DFT results

Within DFT (PBEsol), a neutral Ti vacancy in TiIrO4 (space group Cmmm) (24-atom cell, from the pure elements) (remark: doubtful: it includes the strain energy of another functional's geometry) is found to have a defect formation energy of 9.42 eV.
Within GLLB-SC, PtSnSSe3 (space group C2/m) is found to have a computed band gap of 0.58 eV.
Within hybrid DFT (HSE06), the (010) LuLa3O6 surface (space group Cm) (thickness t = 3.8 Å) is found to have a computed band gap of 3.85 eV.
Within DFT (PBEsol), the (111) antifluorite lithium sulfide surface (space group Fm-3m) (thickness t = 9.9 Å) is found to have an ionization energy of 4.70 eV.
Within DFT (r2SCAN), Ga substituting for Au in InAuSb2 (space group P3m1) (1 in 9) is found to have a lattice constant a of 4.371 Å, a lattice constant c of 7.692 Å, a mean distance from the doped site to its 4 nearest neighbours of 2.699 Å and a change in volume per atom of 0.344 %.
The (100) surface of InGa2P3 (space group Imm2) (7.9 Å film) was studied in DFT (LDA) (remark: doubtful: it includes the strain energy of another functional's geometry), where its surface energy equals 0.92 J/m2.
A sheet of alpha-TiCl3 (space group R-3) (1 layer) was studied in r2SCAN+D3(BJ), where its electron affinity equals 5.05 eV.
B substituting for Ge (B_Ge) in CaGeN2 (space group I-42d) (1 of 8 replaced) was studied in PBE+D3(BJ) (remark: doubtful), where its net spin moment of the cell equals 0.013 μB and its largest spin moment on one atom equals 0.002 μB.
Within DFT (LDA), the (010) surface of Pb5S4Se (space group Immm) (5.9 Å film) is found to have an electron affinity of 3.25 eV.
SiGeO4 (space group Cmmm) was studied in DFT (PBE), where its energy of formation equals -2.04 eV/atom.
Within HSE06@PBE, the (11-20) Cs2FI surface (space group R-3m) (thickness t = 7.2 Å) is found to have an ionization energy of 5.62 eV.
Within DFT (LDA), a (100) film of ThNi (about 14 Å thick, with Zr for the outermost Th) is found to have a density of states within about 0.2 eV of the Fermi level of 1.053 states/eV per atom.
Within DFT (PBE), Au2PbP2 (space group Cmcm) is found to have a lattice constant a of 3.315 Å, a lattice constant b of 11.54 Å and a lattice constant c of 11.33 Å. Experimentally, it has a = 3.236, b = 11.371, c = 11.218 Å (diffraction, on the paper's own axes).
Within DFT (PBEsol), the (11-20) platinum diantimonide surface (space group P-3m1) (thickness t = 7.9 Å) is found to have a mean distance to the nearest neighbour of 2.615 Å, a distance between the film's outermost nuclei of 5.873 Å and a shortest distance between two atoms of 2.593 Å.
spinel zinc gallate (space group Fd-3m) was studied in WC, where its computed band gap equals 2.49 eV.
the (100) β-AlGaO3 surface (thickness t = 11.7 Å) was studied in DFT (PBEsol), where its computed smallest direct gap equals 3.119 eV. Experiment gives AlGaO3 (alloy, R-3c) a band gap of 6.45 eV (film, XPS energy-loss onset).
P substituting for O (P_O) (6-fold site) in tetragonal perovskite strontium hafnate (1 of 18 replaced) was studied in DFT (PBEsol), where its computed widest gap near the Fermi level equals 2.484 eV and its computed gap between filled and empty levels equals 0.000 eV. In experiments on undoped SrHfO3 (cubic perovskite, Pm-3m), the band gap is 6.1 eV.
Within r2SCAN+rVV10, a neutral missing Mo atom (v_Mo) (next to 3 Se and 3 Te) in Mo2Se3Te (space group P3m1) (simulation box of 24 atoms) is found to have a computed gap between filled and empty levels of 0.000 eV.
A sheet of alpha-SnO (space group P4/nmm) (1 layer) was studied in rev-vdW-DF2, where its electron affinity equals 2.57 eV. When SnO (P4/nmm) is measured, the electron affinity is 3.8 eV (printed film about 4 nm thick, UPS).
molybdenum phosphide (space group P63/mmc) was studied in SevenNet-0 (machine-learned potential), where its energy of formation equals -0.67 eV/atom.
Within rev-vdW-DF2, Zn2PI (space group R3m) is found to have a mean electron mass of 0.15 m_e.
The (010) surface of Ta2O5 (space group Cmmm) (13.1 Å film) was studied in revPBE (remark: doubtful: it includes the strain energy of another functional's geometry), where its surface energy equals 0.53 J/m2.
Within DFT (PBEsol), a neutral missing C atom (v_C) (site 3 of 4) in Ta7ZrC8 (space group I4/mmm) (simulation box of 32 atoms) is found to have a mean outward shift of the defect site's first shell of neighbours of 0.056 Å and a largest shift of a host atom of 0.060 Å.
the (11-20) AlGaAs2 surface (space group P3m1) (thickness t = 10.0 Å) was studied in PBE+D4, where its ionization energy equals 5.26 eV.